Calculated properties

Q: What does HSE06 give for Sc2InN3 (space group I4/mmm, No. 139) (+2.25% (001) biaxial strain, out-of-plane dimension fixed)?
A: The theoretical lowest direct band-gap energy E_dir is 1.697 eV.

Q: What does r2SCAN+SOC give for AgMn2InTe4 (space group I-42m) (+1.5% biaxial strain in the (001) plane)?
A: The theoretical lowest direct band-gap energy E_dir is 1.404 eV.

Q: What does CAM-B3LYP give for Cu2HgTiSSe3 (space group Cm)?
A: The theoretical lowest direct band-gap energy E_dir is 3.872 eV.

Task: estimate the mBJ result for ZrPtGe (space group F-43m, No. 216) (-1.5% equibiaxial strain in (001)).
Answer: theoretical lowest direct band-gap energy E_dir 1.924 eV

Q: What does HSE06 give for MgZnO2 (space group P-4m2, No. 115) (+2% strain along [001], no Poisson relaxation)?
A: The theoretical lowest direct band-gap energy E_dir is 3.595 eV.
In experiments on MgZnO2 (alloy, P63mc), the band gap is 4.5 eV (film).

Task: estimate the DD-RSH-CAM result for MgZn3S3Se (space group P3m1, No. 156).
Answer: theoretical lowest direct band-gap energy E_dir 3.537 eV

Task: estimate the HSE06 result for Zn3CdAl2P2N8 (space group P1, No. 1).
Answer: theoretical lowest direct band-gap energy E_dir 3.591 eV

Task: estimate the evGW0@r2SCAN result for ZnO (space group P63mc, No. 186).
Answer: theoretical lowest direct band-gap energy E_dir 2.580 eV
Experiment gives ZnO (wurtzite, P63mc) a band gap of 3.2 eV.

Q: What does HSE06 give for alpha-cristobalite GeO2 (space group P41212, No. 92) (+3% equibiaxial strain in (110))?
A: The theoretical lowest direct band-gap energy E_dir is 5.453 eV.
In the lab, unstrained GeO2 (rutile, P42/mnm) shows a band gap of 4.68 eV.

Task: estimate the TASK result for GaAl3P2As2 (space group Pmm2, No. 25).
Answer: theoretical lowest direct band-gap energy E_dir 2.372 eV

Task: estimate the TASK result for LaPtSbO6 (space group P312) (+1.6% biaxial strain in the (0001) plane).
Answer: theoretical lowest direct band-gap energy E_dir 3.003 eV

Task: estimate the HSE06+D3(BJ) result for Rb2ZrCl6 (space group R-3, No. 148).
Answer: theoretical lowest direct band-gap energy E_dir 4.883 eV

Q: What does HSE06 give for InAlN2 (space group Pmc21, No. 26)?
A: The theoretical lowest direct band-gap energy E_dir is 2.515 eV.
Experiment gives Al0.5In0.5N (alloy, wurtzite, P63mc) an optical gap of 2.56 eV (film, sputtered on sapphire, degenerate n-type 10^20-10^21 cm-3, Burstein-Moss shifted).

Q: What does r2SCANh give for CaFeO4 (space group I-4, No. 82) (in the CaRuO4 lattice)?
A: The theoretical lowest direct band-gap energy E_dir is 2.522 eV and the highest spin magnetic moment among all atomic sites is 1.401 μ_B.

Task: estimate the r2SCAN result for zincblende ZnS ([110]–[001] shear strain: +6.75%).
Answer: theoretical lowest direct band-gap energy E_dir 2.455 eV
In the lab, unstrained ZnS (β, F-43m) shows a band gap of 3.66 eV.

Task: estimate the HSE06 result for LiInTe2 (space group R-3m, No. 166) (in the LiLuTe2 lattice).
Answer: theoretical lowest direct band-gap energy E_dir 0.592 eV
As measured, unstrained LiInTe2 (tetragonal, I-42d) has a band gap of 1.5 eV (direct).

Task: estimate the HSE06 result for MgHgGe2As4 (space group I-4, No. 82).
Answer: theoretical lowest direct band-gap energy E_dir 0.638 eV

Task: estimate the B3LYP result for GeSiC2 (space group R3m, No. 160).
Answer: theoretical lowest direct band-gap energy E_dir 3.633 eV

Q: What does HSE06 give for Ga7NP6 (space group I-4m2, No. 119)?
A: The theoretical lowest direct band-gap energy E_dir is 1.634 eV.

Q: What does TPSSh give for Ca2SnSe2S (space group Imm2, No. 44) (+2.25% (001) biaxial strain, out-of-plane dimension fixed)?
A: The theoretical lowest direct band-gap energy E_dir is 1.948 eV.

Task: estimate the HISS result for Pb3Sn2S4Se (space group R3m, No. 160).
Answer: theoretical lowest direct band-gap energy E_dir 0.497 eV

Q: What does HSE06 give for CsBaBr3 (space group Pnma, No. 62) (in the CsPbBr3 lattice)?
A: The theoretical lowest direct band-gap energy E_dir is 5.579 eV.

Q: What does GW (G0W0@HSE06) give for Rb2NaLiTe2 (space group P-4m2, No. 115)?
A: The theoretical lowest direct band-gap energy E_dir is 3.979 eV.

Q: What does DD-r2SCANH give for 2H-AlN (ε_[0001] = -2%, uniaxial)?
A: The theoretical lowest direct band-gap energy E_dir is 6.530 eV.
In experiments on unstrained AlN (wurtzite, P63mc), the band gap is 5.9 eV (300 K).